Simulation summary

1. zinc cobalt sulfide (Zn3CoS4) (space group I-42m): r2SCAN volume 19.3 Å³ per atom
2. Ba2MgB3C3O9N3 (space group R3): HSE06 volume 11.6 Å³ per atom
3. Ga4O3(AsO4)2 (space group P1): r²SCAN+D4 volume 13.6 Å³ per atom
4. zircon-type LaVO4: r2SCAN volume 15.2 Å³ per atom [observed: LaVO4 (P21/c): volume 13.90 Å³/atom (293 K, diffraction)]
5. gadolinium bismuth titanium oxide (Gd2Bi2Ti3O12) (space group Pc): r²SCAN+U volume 12.6 Å³ per atom
6. titanium tantalum nitride (Ti4TaN5) (space group R3m): r2SCAN volume 9.8 Å³ per atom
7. gold sulfide (Au2S) (space group Pn-3m): r²SCANh volume 24.5 Å³ per atom [observed: volume 21.09 Å³/atom (diffraction)]
8. MnGaAl2Sb3Se (space group R3m): HSE06 volume 28.5 Å³ per atom
9. T2-MgAl2C2 (space group P-3m1): r²SCANh volume 11.3 Å³ per atom [observed: volume 11.49 Å³/atom (298 K, diffraction)]
10. yttrium vanadium oxide (Y2VO5) (space group C2/c): r²SCAN+U volume 14.0 Å³ per atom
11. LaAsO (space group I4_1/amd): r2SCAN volume 20.3 Å³ per atom
12. CaPtGe (space group P213): PBEsol volume 22.1 Å³ per atom [observed: CaPtGe (Pnma): volume 19.59 Å³/atom (diffraction)]